Computed values

ordered Mg0.5Zn0.5O (space group R3m), (11-20)-oriented surface, 9.7 Å thin film; PBE+D3(BJ); electron affinity (EA) 3.71 eV
Mn9Cu3C2N (space group P-3m1); AM05; net spin moment 1.27 μB per atom
Ti2CSi (space group P21/m), (100) surface, 14.0 Å film; GGA-PBE; calculated band gap 0.00 eV
NbVN2 (space group P3m1), (11-20)-oriented surface, 4.6 Å thin film; WC; density of states within about 0.2 eV of the Fermi energy 0.484 states/eV per atom
PtTe2 (space group P-3m1); PBE+D3(BJ); cell volume per atom 24.1 Å³/atom; vs measured: volume = 24.43 Å³/atom (diffraction)
ordered Sc0.5Al0.5N (space group P4/mmm); r²SCAN; cell volume per atom 10.0 Å³/atom
BaSr4Ta2Nb2O15 (space group P3m1); r²SCAN; formation energy -3.27 eV atom⁻¹
GeSb2Se4 (space group R-3m), (10-11)-oriented surface, 3.5 Å thin film; LDA; surface energy per unit area 0.47 J/m²
SnGe10Si (space group Pm), neutral Ge vacancy (V_Ge) (site 7 of 10), 24-atom cell, chemical potentials of the pure elements; GGA-PBEsol (remark: doubtful: it includes the strain energy of another functional's geometry); E_f 1.37 eV
MgCdZnTe3 (space group P3m1), (11-20) surface, 4.5 Å film; GGA-PBE; surface energy per unit area 0.19 J/m²
ordered Hf0.75Zr0.25O2 (space group Amm2); vdW-DF-cx; calculated band gap 4.36 eV
Ni3In2Bi2 (space group C2/m); GGA-PBE (remark: without LO-TO splitting); highest phonon wavenumber at q = 0 (without LO–TO splitting) 201 cm-1